Within PBE, a (100)-oriented GeSiO4 surface [Cmmm, No. 65] (15.3-Å-thick slab) is found to have an ionization energy of 7.93 eV. Within HSE06@PBE, a (110)-oriented zincblende BN surface (14.0-Å-thick slab) is found to have an ionization energy of 7.60 eV. A sheet of SnSb2Te4 [R-3m] (1 layer) was studied in LDA, where its ionization energy equals 5.14 eV. a (11-20)-oriented CuInSe2 surface [P3m1, No. 156] (6.1-Å-thick slab) was studied in PBE, where its ionization energy equals 5.02 eV. Measurements on CuInSe2 (I-42d) find an ionisation energy of 5.65 eV (single crystal, (011) face, photoelectron spectroscopy). Within PBE0@PBE, the (110) surface of CsCl-type CsI [Pm-3m] (15.9 Å film) is found to have an ionization energy of 6.03 eV. As measured, CsI (Pm-3m) has an ionisation energy of 6.4 eV (photoemission threshold). a (010)-oriented α-V2O5 surface [Pmmn, No. 59] (11.5-Å-thick slab) was studied in PBEsol, where its ionization energy equals 6.63 eV. Within r2SCAN, a (100)-oriented GeSi3 surface [C2, No. 5] (13.5 Å thick hydrogen-passivated film) is found to have an ionization energy of 4.30 eV. Within PBE+D3(BJ), a (110)-oriented KAg3Se2 surface [C2/m, No. 12] (12.7-Å-thick slab) is found to have an ionization energy of 4.79 eV. Within PBE, a sheet of Ge4Te3Se is found to have an ionization energy of 4.32 eV. Within PBEsol, a (001)-oriented SnZnSi2O6 surface [C2/c, No. 15] (5.1-Å-thick slab) is found to have an ionization energy of 6.81 eV. a (11-20)-oriented Zn2SSe surface [R3m, No. 160] (7.8-Å-thick slab) was studied in LDA, where its ionization energy equals 5.85 eV. Within PBEsol, a (010)-oriented SnGeO4 surface [P21/c, No. 14] (9.3-Å-thick slab) is found to have an ionization energy of 8.09 eV. The (10-10) surface of wurtzite CdTe [P63mc] (11.9 Å film) was studied in PBE+D3(BJ), where its ionization energy equals 5.24 eV. Experimentally, CdTe (F-43m) has an ionisation energy of 5.8 eV. a (110)-oriented zincblende GaBi surface [F-43m, No. 216] (9.0-Å-thick slab) was studied in vdW-DF-cx, where its ionization energy equals 3.93 eV. The (11-20) surface of Si2GeSn [R3m] (8.2 Å film, hydrogen-capped) was studied in PBEsol, where its ionization energy equals 4.58 eV. Within r²SCAN+rVV10, an isolated sheet of Janus SnSSe (N = 3 layers) (remark: doubtful) is found to have an ionization energy of 6.66 eV. Within PBE+D3, an isolated sheet of 4H-SnS2 [P63mc, No. 186] (N = 5 layers) (remark: doubtful) is found to have an ionization energy of 6.68 eV. Experiment gives SnS2 (P-3m1) an ionisation energy of 6.44 eV (single crystal, 300 K, slight surface contamination, possible band bending, XPS). An isolated sheet of WCrO6 [P4/n, No. 85] (N = 2 layers) was studied in LDA (remark: doubtful), where its ionization energy equals 8.58 eV. a (100)-oriented GeSi5 surface [I-4m2, No. 119] (3.9 Å thick hydrogen-passivated film) was studied in PBEsol, where its ionization energy equals 5.04 eV. Within r²SCAN+rVV10, a (100)-oriented Ga2S2Te surface [I41md, No. 109] (7.2-Å-thick slab) is found to have an ionization energy of 5.62 eV. Within PBEsol, a (11-20)-oriented SnGeSeTe surface [R3m, No. 160] (8.5-Å-thick slab) is found to have an ionization energy of 4.84 eV. Within RPBE, the (001) surface plane of low cristobalite (SiO2) (5.3-Å-thick slab) is found to have an ionization energy of 7.96 eV. Measurements on SiO2 (amorphous) find an ionisation energy of 9.4 eV. Within r2SCAN, a (100)-oriented CsRbO2 surface [Imm2, No. 44] (10.5-Å-thick slab) is found to have an ionization energy of 2.06 eV. Within HSE06, a (11-20)-oriented MgGeN2 surface [P3m1, No. 156] (9.7-Å-thick slab) is found to have an ionization energy of 5.65 eV.